DFT results

monoclinic ordered Ge0.75Si1.25C (Pm, monoclinic), ε_biax = -2.4% in the (100) plane | PBE | density of states within about 0.4 eV of the Fermi level 0.189 states/eV per atom | mean in-plane stress, positive in tension -4.766 GPa
orthorhombic ordered Ta0.5Nb0.5N (Imm2, orthorhombic) | PET-OMAD-S (machine-learned potential) | formation energy -1.36 eV per atom
orthorhombic Sn2BiTaO6 (Pmm2, orthorhombic) | PBE (remark: doubtful: it includes the strain energy of another functional's geometry) | formation energy -1.65 eV per atom
Zn3S2Se (Cc), -2.4% uniaxial strain along [100] | Stillinger-Weber (force field) | volume 20.8 Å³ per atom
monoclinic ZrMnAu (C2/m, monoclinic), ε_biax = -2% in the (010) plane | PBEsol | lattice constant a 10.70 Å | lattice constant b 3.137 Å | lattice constant c 6.495 Å | density 11.14 g/cm³ | mean distance to the nearest neighbour 2.704 Å | shortest distance from Au to its first shell of neighbours 2.690 Å
rhombohedral FeAuNi2 (R-3m, rhombohedral) | EAM (force field) | shear modulus (Hill average) 35.17 GPa | Young's modulus (Hill average) 96.95 GPa | elastic constant C11 190.2 GPa | elastic constant C12 106.8 GPa | elastic constant C13 94.70 GPa | elastic constant C33 222.8 GPa
monoclinic Cu2CrMnO4 (C2/c, monoclinic) | r²SCAN | magnetic moment 0.88 μB per atom
tetragonal RuPdZnPb (P4mm, tetragonal), ε_biax = -1.6% in the (001) plane | PET-MAD-S 1.6 (machine-learned potential) (remark: without LO-TO splitting) | highest zone-center phonon 192 cm⁻¹
CdNiSe2 (R3m), +0.8% biaxial strain in the (0001) plane | PBE | volume 24.3 Å³ per atom
tetragonal K2TaNbO6 (P4/mmm, tetragonal), +4.5% uniaxial strain parallel to [100] | PET-OMat-S (machine-learned potential) | volume 13.6 Å³ per atom
monoclinic Co2Ni2PtSi3 (Pm, monoclinic) | r²SCAN | density of states within about 0.2 eV of the Fermi level 0.517 states/eV per atom | spin polarisation near the Fermi level -15.88 % | largest spin moment on one atom 1.381 μB
orthorhombic ordered Si0.5Ge0.5 (Imm2, orthorhombic), ε_biax = +1% in the (010) plane | PBEsol | lattice constant a 3.961 Å | lattice constant b 3.906 Å | lattice constant c 27.90 Å | density 3.874 g/cm³ | mean distance to the nearest neighbour 2.401 Å | shortest distance from Si to its first shell of neighbours 2.384 Å
orthorhombic MnFe2Co2 (Fmmm, orthorhombic), ε_biax = -3% in the (001) plane | PBEsol | magnetic moment 1.72 μB per atom
In2SeS, sheet | PBEsol (remark: without LO-TO splitting) | highest zone-center phonon 276 cm⁻¹
Ca2BiTaO6 (I4/m) | PBE | calculated smallest direct gap 2.415 eV
monoclinic LaFeZn (Pm, monoclinic) | PBE | magnetic moment 0.37 μB per atom
tetragonal FeS (P4/nmm, tetragonal) | rev-vdW-DF2 (remark: doubtful) | lattice constant c 4.973 Å; vs experimental value: a = 3.675, c = 5.03 Å (mackinawite)
rhombohedral NaMo6Se8 (R-3, rhombohedral), 2 GPa | PBEsol | change in volume -3.385 %
orthorhombic GaSBr (Pmmn, orthorhombic), -1.2% uniaxial strain parallel to [010] | PBE+D3(BJ) | energy relative to the unstrained cell 0.643 meV/atom | uniaxial stress, positive in tension -0.732 GPa
tetragonal Fe2Co3Cu3 (P4mm, tetragonal) | r²SCAN | calculated band gap 0.00 eV
monoclinic ordered Hf0.25Ti0.75Si (Pm, monoclinic) | PBEsol | density of states within about 0.2 eV of the Fermi level 0.288 states/eV per atom
Ta2Nb2C2TeS (Pmm2), +3% uniaxial strain along [010], other dimensions held | RPBE | density of states within about 0.2 eV of the Fermi level 0.416 states/eV per atom | energy relative to the unstrained cell 13.65 meV/atom | uniaxial stress, positive in tension 9.524 GPa
L12 TiCo3 | SevenNet-0 (machine-learned potential) | volume 11.7 Å³ per atom; vs experimental value: volume = 11.38 Å³/atom (diffraction)
diamond (C), ε_biax = +3% in the (001) plane, all other strains zero | LDA | energy relative to the unstrained cell 36.50 meV/atom | mean in-plane stress, positive in tension 33.29 GPa